First-principles data

When A15 Mo3Si (space group Pm-3n) is calculated with DFT-PBEsol, the average volume per atom is 14.4 A^3/atom. Experiment gives it a volume of 14.61 Å³/atom (diffraction).
We ran PET-OMAD-S (machine-learned potential) on A15 V3Si (space group Pm-3n) and found that its polycrystalline shear modulus in the Voigt-Reuss-Hill approximation is 86.03 GPa, its Young's modulus (Voigt–Reuss–Hill average) is 224.0 GPa, its single-crystal elastic constant C11 is 315.1 GPa, its single-crystal elastic constant C12 is 125.2 GPa, its single-crystal elastic constant C44 is 80.56 GPa and its Voigt-Reuss-Hill Poisson ratio ν$_{VRH}$ is 0.302. Experiment gives it a Young's modulus of 213 GPa (ultrasonic), a C11 of 233.6 GPa (single crystal, 77 K, ultrasonic), a C12 of 151 GPa (single crystal, 77 K, ultrasonic), a C44 of 81 GPa (300 K) and a Poisson's ratio of 0.298.